r2SCAN+rVV10 run on SrSCl [Immm] finished: enthalpy of formation = -2.28 eV/atom
DFT-PBEsol run on V₅Si [Cmmm] finished: enthalpy of formation = -0.27 eV/atom
DFT (r2SCAN) run on Hf7Mo(P2O7)8 [P1] finished: enthalpy of formation = -2.80 eV/atom
DFT (r2SCAN) run on Eu₃InO [Pm3̄m] finished: enthalpy of formation = -1.52 eV/atom
DFT (r2SCAN) run on Ca₁₁Pt₄In₉ [Cmmm] finished: enthalpy of formation = -0.72 eV/atom
DFT (r2SCAN) run on Zr₅In₃ [P6₃/mcm] finished: enthalpy of formation = -0.34 eV/atom
r2SCAN+rVV10 run on Pb₂₄AlSn₈Te₃₂ [Cm], spin-restricted finished: enthalpy of formation = -0.40 eV/atom
DFT (r2SCAN) run on double perovskite La₂ZnTiO₆ finished: enthalpy of formation = -3.24 eV/atom
DFT (r2SCAN) run on V2SiO5 [Fddd] finished: enthalpy of formation = -2.79 eV/atom
DFT (r2SCAN) run on Heusler ScNi₂Sn [Fm3̄m] finished: enthalpy of formation = -0.53 eV/atom
DFT (r2SCAN) run on Tb₂SiO₄Se [Pbcm] finished: enthalpy of formation = -3.32 eV/atom
DFT (r2SCAN) run on LaZn₅ [P6/mmm] finished: enthalpy of formation = -0.35 eV/atom; vs expt.: formation enthalpy = -188 kJ/mol (give or take 0.039, at 298 K, by solution calorimetry in tin)
DFT (r2SCAN) run on CeHf7O16 [P-1] finished: enthalpy of formation = -3.76 eV/atom
DFT (r2SCAN) run on TiV3Al2C2 [P3m1] finished: enthalpy of formation = -0.64 eV/atom
hybrid DFT (HSE06) run on Na₂SnSe₃ [P2₁/c] finished: enthalpy of formation = -0.88 eV/atom
r2SCAN+rVV10 run on spinel HgCr₂O₄ finished: enthalpy of formation = -1.89 eV/atom